First-principles data

compound; space group; case; theory; remark; volume per atom [A^3/atom]; experiment
ordered CdS0.25Te0.75; Pmm2; -; DFT-r2SCAN; -; 33; -
TaLaBa2O6; R-3; -2.4% biaxial strain in the (10-10) plane; DFT-PBEsol; -; 15; -
SnNi4Y; Cmmm; -; PET-OMat-S (machine-learned potential); -; 15; -
In6P5As; Pmm2; -; DFT (LDA); -; 25; -
K2Rb2OBr2; I4/mmm; -; DFT-PBEsol; -; 33; -
AlAgMg; Cmcm; -; PET-OMAD-S (machine-learned potential); -; 18; -
In3Te4; R-3m; -; r2SCAN+D3(BJ); -; 31; -
Hf2CSn MAX phase; P63/mmc; -; DFT-PBEsol; -; 17; -
HP3-SiS2; -; -0.8% biaxial strain in the (001) plane; DFT-PBEsol; -; 21; unstrained SiS2 (I-42d): volume = 21.34 Å³/atom (diffraction)
Sn2Co2Ge; P-3m1; -; SevenNet-0 (machine-learned potential); doubtful: it relaxed to a cell whose proportions differ from the given one's by over 8%; 17; -
In2Zn; I4/mcm; -; r2SCAN+SOC; -; 22; -
AlCdSbTe; Cm; -; DFT-PBEsol; -; 31; -
AlBAs2; P-4m2; -1.6% uniaxial strain along [001]; DFT (LDA); -; 17; -
InLi2CaS4; I-42m; -; BEEF-vdW; -; 22; -
Ca4In; I4/m; -; DFT-PBEsol; -; 35; -
AlLiS2; I-42d; -; optPBE-vdW; -; 20; -